First-principles data

crystal, space group, theory, result, measured
Li2WO3(TeO3), #14, vdW-DF3-opt2, lattice parameter a 5.370 Å; unit-cell edge length b 12.964 Å; lattice parameter c 8.493 Å; lattice parameter β 125.23 °, -
Cs2Ag2TiS4, P42/mcm, PBE+D3, lattice parameter a 5.978 Å; lattice parameter c 13.628 Å, "a = 6.024, c = 13.566 Å (153 K, X-ray diffraction)"
D022 VNi3, I4/mmm, BLYP, lattice parameter a 3.579 Å; lattice parameter c 7.318 Å, "a = 3.542, c = 7.173 Å (D022)"
rock-salt NbC, Fm-3m, r²SCAN-L, lattice parameter a 4.486 Å, a = 4.47 Å (face centered cubic)